| crystal | symmetry | system | functional | remark | result | experimental value |
|---|---|---|---|---|---|---|
| C10H12N2O8Se2 | P-1 | on the lattice of C10H12N2O8S2 | r²SCAN+D3(BJ) | - | calculated smallest direct gap 3.994 eV | - |
| C<sub>14</sub>H<sub>24</sub>Sn<sub>2</sub> | No. 12 | - | HISS | - | calculated band gap 6.10 eV | - |
| B-Ta<sub>2</sub>O<sub>5</sub> | No. 15 | -1% biaxial strain in the (100) plane | DFT-HSE06 | - | calculated smallest direct gap 4.873 eV; energy relative to the unstrained cell 2.558 meV/atom; mean in-plane stress, positive in tension -3.083 GPa | unstrained Ta2O5 (Amm2): band gap = 4.0 eV (powder, diffuse reflectance) |
| Ag<sub>2</sub>AlInSTe<sub>3</sub> | No. 1 | - | SOGGA11-X | - | calculated smallest direct gap 3.237 eV | - |
| MnZnCu<sub>2</sub>Te<sub>4</sub> | No. 111 | - | PET-OMat-S (machine-learned potential) | not the ground state | elastic Debye temperature 155.6 K | - |
| In5BP6 | C2/m | at 5 GPa | DFT-PBEsol | - | calculated band gap 0.00 eV | - |
| ZrPdAuTl | No. 216 | - | DFT-PBEsol | - | volume 18.6 Å³ per atom | - |
| HgTi2C | R-3m | - | DFT-r2SCAN | - | formation energy -0.72 eV per atom | - |
| Ti<sub>2</sub>Ta<sub>5</sub> | No. 139 | -3.6% biaxial strain in the (100) plane | EAM (force field) | - | energy relative to the unstrained cell 23.16 meV/atom; mean in-plane stress, positive in tension -5.530 GPa | - |
| C<sub>6</sub>H<sub>5</sub>IN<sub>2</sub> | No. 2 | - | EV93 | doubtful | electron effective mass 4.58 electron masses | - |
| NiAgSn<sub>2</sub> | No. 11 | -3% uniaxial strain along [010] | DFT-PBEsol | - | longest distance from Sn to its first shell of neighbours 3.424 Å; mean transverse strain 1.629 % | - |
| AgAlSe<sub>2</sub> | No. 156 | - | DFT-HSE06 | - | formation energy -0.68 eV per atom | - |